We ran PET-OMat-S (machine-learned potential) on CoCuSi2 [Pmn21] (remark: doubtful: it relaxed to a cell whose proportions differ from the given one's by over 8%) and found that its G_Hill is 42.76 GPa and its E_VRH is 116.4 GPa. When a sheet of 3R-WS2 [R3m] (1 layer) is calculated with PBE, the ionization potential is 5.69 eV. When WS2 (R3m) is measured, the ionisation energy is 5.74 eV (film, 1 layer). When C1 Hf3 N2 [P21/m] is calculated with revTPSS, the average DOS within approximately ±0.4 eV of the Fermi level is 0.253 states/eV per atom. When a sheet of Sb2Se3 [Pnma] (1 layer) is calculated with SevenNet-0+D3(BJ) (machine-learned potential), the cleavage energy Ecl is 0.53 J m-2. We ran rev-vdW-DF2 on an isolated sheet of Ge1 O3 Ti1 [R-3] (2-layer) and found that its EA is 4.14 eV. When Mo3 Ru1 [Fm-3m] is calculated with LDA (remark: doubtful: it includes the strain energy of another functional's geometry), the ΔH_mix from the Im-3m end members Mo and Ru is 10.76 meV/atom. We ran PW91 on SrAlSi [P-6m2] and found that its average DOS within approximately ±0.4 eV of the Fermi level is 0.404 states/eV per atom. When WHfMoReSe8 [Pmm2] is calculated with PBE (remark: doubtful: it includes the strain energy of another functional's geometry), the E_f is -0.57 eV atom⁻¹. We ran PET-OMAD-S (machine-learned potential) on a (111) slab of fluorite-type PtSn2 (3.8 Å thick layer) and found that its surface energy is 0.68 J m-2. When a (11-20) slab of Hg2 Mg1 S2 Se1 [P3m1] (8.5 Å thick layer) is calculated with PBE, the surface energy is 0.24 J m-2. We ran HSE06@PBE on ordered Al2Sn0.5Si0.5O5 [Amm2] and found that its calculated energy gap is 5.53 eV. We ran PBE+D3(BJ) on an isolated sheet of Hf1 Se1 Te1 [P3m1] (number of layers: 1) and found that its average DOS within approximately ±0.2 eV of the Fermi level is 0.226 states/eV per atom. When ordered CuIn0.5Al0.5O2 [Pnnm] is calculated with HSE06, the calculated energy gap is 2.35 eV. We ran r2SCAN on the Sb_Si defect (site 1 of 5) in C1 Ge5 Si5 Sn1 [Pm] (1 out of 10) and found that its average DOS within approximately ±0.4 eV of the Fermi level is 0.112 states/eV per atom. When monoclinic CuF2 [P21/c] is calculated with PBE, the atomic volume is 11.8 Å^3/atom. Measurements on it find a volume of 11.45 Å³/atom (diffraction). We ran PBE on the neutral Va_Sn defect in ordered Sn0.25Si0.25Ge0.5 [R3m] (28-atom supercell, referenced to the pure elements) and found that its formation energy E_f is 1.82 eV. We ran PBE on a (110) slab of chalcopyrite CuInSe2 (6.2 Å thick layer) and found that its EA is 4.35 eV. When CuInSe2 (I-42d) is measured, the electron affinity is 4.58 eV. We ran r²SCAN+D3(BJ) on an isolated sheet of Mo1 S5 Se1 W2 [Cm] (number of layers: 1) (remark: doubtful) and found that its ionization potential is 6.03 eV. We ran revPBE on YScGa2O6 [R3] (remark: doubtful) and found that its orientationally averaged effective hole mass (harmonic average) is 2.181 mₑ. When Ni6 Pt1 [C2/m] is calculated with MACE-MPA-0 (machine-learned potential) (remark: without LO-TO splitting), the highest Γ-point phonon frequency is 256 1/cm. When Ca1 Li4 Mg1 Si2 [R3m] is calculated with PBEsol, the atomic volume is 18.3 Å^3/atom. We ran PBE on a (001) slab of body-centered cubic Nb (16.5 Å thick layer) and found that its E_vac − EF is 3.58 eV. Experiment gives it a work function of 4.02 eV (bcc, single crystal, (001) face). When a (100) slab of rutile WO2 [P42/mnm] (12.5 Å thick layer) is calculated with PBE, the E_vac − EF is 5.89 eV. In the lab, WO2 (P21/c) shows a work function of 4.95 eV. We ran r2SCAN on Cs2CuF6 [Fm-3m] (remark: doubtful) and found that its average DOS within approximately ±0.4 eV of the Fermi level is 0.311 states/eV per atom and its electron spin polarization in an energy window around EF is 99.05 %.